{"formula": "Mg₂PbGeP₄", "sg": "I4̄", "xc": "DFT-PBEsol", "remark": "without LO-TO splitting", "maximum zone-center phonon frequency (no LO-TO splitting) [1/cm]": 374}
{"formula": "Sc₂CF₂", "sg": "R3̄m", "case": "+2.25% (0001) biaxial strain, out-of-plane dimension fixed", "xc": "rVV10", "remark": "without LO-TO splitting", "maximum zone-center phonon frequency (no LO-TO splitting) [1/cm]": 622}
{"formula": "Rb₂AuBr", "sg": "Fm3̄m", "xc": "PET-MAD-S 1.6 (machine-learned potential)", "remark": "without LO-TO splitting", "maximum zone-center phonon frequency (no LO-TO splitting) [1/cm]": 74}
{"formula": "h-BN", "sg": "P63/mmc", "case": "+4.5% shear strain between [0001] and [1-100]", "xc": "GFN1-xTB (tight binding)", "remark": "doubtful: the differences between the cells may be largely numerical noise or rounding; without LO-TO splitting", "maximum zone-center phonon frequency (no LO-TO splitting) [1/cm]": 1254, "experiment": "unstrained BN (hexagonal, AA' stacking, P63/mmc): highest zone-centre phonon = 1367 cm⁻¹ (infrared spectroscopy)"}
{"formula": "AuGaTe2", "sg": "I-42d", "case": "on the lattice of AgGaTe2", "xc": "PET-OMat-S (machine-learned potential)", "remark": "without LO-TO splitting", "maximum zone-center phonon frequency (no LO-TO splitting) [1/cm]": 177}
{"formula": "Sr₂TaNbO₇", "sg": "Cm", "case": "biaxial ε∥ = -4.5%, (001) plane", "xc": "DFT-PBEsol", "remark": "without LO-TO splitting", "maximum zone-center phonon frequency (no LO-TO splitting) [1/cm]": 892}
{"formula": "TaWMo2P4", "sg": "Fmm2", "xc": "PET-OMat-S (machine-learned potential)", "remark": "without LO-TO splitting", "maximum zone-center phonon frequency (no LO-TO splitting) [1/cm]": 425}
{"formula": "CuIn₂PS₂", "sg": "I4̄m2", "xc": "DFT (r2SCAN)", "remark": "without LO-TO splitting", "maximum zone-center phonon frequency (no LO-TO splitting) [1/cm]": 333}
{"formula": "ilmenite lithium niobate", "case": "[11̄00]–[112̄0] shear strain: +3%", "xc": "HISS", "remark": "without LO-TO splitting", "maximum zone-center phonon frequency (no LO-TO splitting) [1/cm]": 834, "experiment": "unstrained LiNbO3 (R-3): highest zone-centre phonon = 738 cm⁻¹ (powder, Raman scattering)"}
{"formula": "NiInAs", "sg": "P4/nmm", "xc": "SevenNet-l3i5 (machine-learned potential)", "remark": "without LO-TO splitting", "maximum zone-center phonon frequency (no LO-TO splitting) [1/cm]": 192}
{"formula": "Sn3N4", "sg": "R-3m", "xc": "BEEF-vdW", "remark": "without LO-TO splitting", "maximum zone-center phonon frequency (no LO-TO splitting) [1/cm]": 595}
{"formula": "Sc4In3N7", "sg": "Immm", "xc": "DFT (r2SCAN)", "remark": "without LO-TO splitting", "maximum zone-center phonon frequency (no LO-TO splitting) [1/cm]": 640}
{"formula": "BeS₂", "sg": "Pa3̄", "xc": "r²SCAN+D3(BJ)-ATM", "remark": "without LO-TO splitting", "maximum zone-center phonon frequency (no LO-TO splitting) [1/cm]": 522}
{"formula": "zinc telluride (ZnTe)", "sg": "P6₄22", "case": "[0001]–[11̄00] shear strain: +4.5%", "xc": "DFT-PBEsol", "remark": "without LO-TO splitting", "maximum zone-center phonon frequency (no LO-TO splitting) [1/cm]": 205, "experiment": "unstrained ZnTe (F-43m): highest zone-centre phonon = 176.8 cm⁻¹ (inelastic neutron scattering at room temperature)"}
{"formula": "niobium nitride (NbN)", "sg": "Pm3̄m", "case": "lattice fixed to that of NbO", "xc": "DFT-PBEsol", "remark": "without LO-TO splitting", "maximum zone-center phonon frequency (no LO-TO splitting) [1/cm]": 551}
{"formula": "BaMg2In2", "sg": "I4/mmm", "case": "on the lattice of BaMg2Au2", "xc": "DFT (LDA)", "remark": "without LO-TO splitting", "maximum zone-center phonon frequency (no LO-TO splitting) [1/cm]": 291}
{"formula": "K₂PbGeBr₆", "sg": "R3", "xc": "DFT-PBEsol", "remark": "without LO-TO splitting", "maximum zone-center phonon frequency (no LO-TO splitting) [1/cm]": 153}
{"formula": "MgLaAlPb₂", "sg": "P3m1", "xc": "WC", "remark": "without LO-TO splitting", "maximum zone-center phonon frequency (no LO-TO splitting) [1/cm]": 234}
{"formula": "Sc₂Zr₂CoNiZn₂", "sg": "I4mm", "case": "at 8 GPa", "xc": "DFT (r2SCAN)", "remark": "without LO-TO splitting", "maximum zone-center phonon frequency (no LO-TO splitting) [1/cm]": 285}
{"formula": "Rh₂Fe₃", "sg": "I4/mmm", "xc": "DFT-PBEsol", "remark": "without LO-TO splitting", "maximum zone-center phonon frequency (no LO-TO splitting) [1/cm]": 270}
{"formula": "Mg₃AlN₃", "sg": "P4/mmm", "xc": "DFT-PBEsol", "remark": "without LO-TO splitting", "maximum zone-center phonon frequency (no LO-TO splitting) [1/cm]": 947}
{"formula": "Au₉InSb₂", "sg": "P3̄m1", "xc": "DFT (r2SCAN)", "remark": "without LO-TO splitting", "maximum zone-center phonon frequency (no LO-TO splitting) [1/cm]": 141}
{"formula": "ZrFe₄Au", "sg": "F4̄3m", "xc": "DFT-PBEsol", "remark": "without LO-TO splitting", "maximum zone-center phonon frequency (no LO-TO splitting) [1/cm]": 319}
{"formula": "Ta₂Pd", "sg": "P4/nmm", "case": "[001]–[100] shear strain: +0.75%", "xc": "EAM (force field)", "remark": "without LO-TO splitting", "maximum zone-center phonon frequency (no LO-TO splitting) [1/cm]": 160}
{"formula": "La₂PtCuN", "sg": "P4/mmm", "xc": "hybrid DFT (HSE06)", "remark": "without LO-TO splitting", "maximum zone-center phonon frequency (no LO-TO splitting) [1/cm]": 657}
{"formula": "Sc₂S", "sg": "P4/nmm", "case": "biaxial ε∥ = +0.75%, (100) plane", "xc": "PET-OMat-S (machine-learned potential)", "remark": "without LO-TO splitting", "maximum zone-center phonon frequency (no LO-TO splitting) [1/cm]": 354}
{"formula": "Hf₂ZrTaSi₂", "sg": "Fmm2", "xc": "PET-OMAD-S (machine-learned potential)", "remark": "without LO-TO splitting", "maximum zone-center phonon frequency (no LO-TO splitting) [1/cm]": 361}
{"formula": "HfGaAl₂", "sg": "P4/mmm", "xc": "DFT-PBEsol", "remark": "without LO-TO splitting", "maximum zone-center phonon frequency (no LO-TO splitting) [1/cm]": 312}
{"formula": "Sn2Pt2S7Te", "sg": "Cm", "case": "+1.8% shear strain between [001] and [010]", "xc": "PET-MAD-S 1.6 (machine-learned potential)", "remark": "without LO-TO splitting", "maximum zone-center phonon frequency (no LO-TO splitting) [1/cm]": 327}
{"formula": "NaLa2TaO6", "sg": "P21/c", "case": "+0.75% shear strain between [010] and [100]", "xc": "CHGNet 0.3.0 (machine-learned potential)", "remark": "without LO-TO splitting", "maximum zone-center phonon frequency (no LO-TO splitting) [1/cm]": 649}
{"formula": "Ti₂Ru₃Bi₂", "sg": "R3m", "xc": "hybrid DFT (HSE06)", "remark": "without LO-TO splitting", "maximum zone-center phonon frequency (no LO-TO splitting) [1/cm]": 268}
{"formula": "InGa₃P₂Sb₂", "sg": "P3m1", "case": "biaxial ε∥ = +1.5%, (0001) plane", "xc": "DFT (r2SCAN)", "remark": "without LO-TO splitting", "maximum zone-center phonon frequency (no LO-TO splitting) [1/cm]": 344}